DFT results

Q: What does HSEsol give for L12 TiPd3 [Pm-3m]?
A: The volume is 14 Å³/atom.
In experiments on it, the volume is 13.94 Å³/atom (diffraction).

Q: What does HSE06+D3(BJ) give for Pt3TeSSe4 [P3m1] ((0001) plane strained biaxially by +1%) (remark: doubtful: it relaxed to a cell whose proportions differ from the given one's by over 8%)?
A: The volume is 19 Å³/atom.

Task: estimate the LAK result for VMnGa [I4mm] (+0.75% uniaxial strain along [001]).
Answer: volume 13 Å³/atom

Q: What does hybrid DFT (HSE06) give for MgHgSe2 [I-42d] (+2% uniaxial strain along [001])?
A: The volume is 28 Å³/atom.

Q: What does DFT (r2SCAN) give for SnHfO3 [R3m] (starting from the R3m structure)?
A: The volume is 14 Å³/atom.

Q: What does PBEsol+D3 give for BBr3 [P6_3/m] (under an applied pressure of 3 GPa)?
A: The volume is 24 Å³/atom.
In the lab, BBr3 (P63/m) at ambient pressure shows a volume of 30.65 Å³/atom (diffraction).

Q: What does DFT (r2SCAN) give for LaRh2B2P [I4/mmm]?
A: The volume is 15 Å³/atom.

Task: estimate the DFT (r2SCAN) result for RbNa2SbO4 [I-42m] (+1% biaxial strain in the (001) plane).
Answer: volume 17 Å³/atom

Q: What does optPBE-vdW give for CrTaAs2 [P-3m1]?
A: The volume is 18 Å³/atom.

Q: What does DFT (r2SCAN) give for Co4Zn [I4/m]?
A: The volume is 11 Å³/atom.

Task: estimate the rSCAN result for SnGe5 [Imm2].
Answer: volume 25 Å³/atom

Q: What does MS-PBEl give for CeCuAl3 [Fmm2]?
A: The volume is 19 Å³/atom.

Q: What does PET-MAD-S 1.6 (machine-learned potential) give for TaIr2Cu [I4/mmm] ((001) plane strained biaxially by -1.6%)?
A: The volume is 14 Å³/atom.

Task: estimate the r2SCAN+rVV10 result for L11 PtAg.
Answer: volume 16 Å³/atom

Q: What does r2SCAN+SOC give for TiTaNbIr [F-43m]?
A: The volume is 16 Å³/atom.

Q: What does DFT-PBEsol give for ordered NaSe0.25S0.75 [P3m1]?
A: The volume is 22 Å³/atom.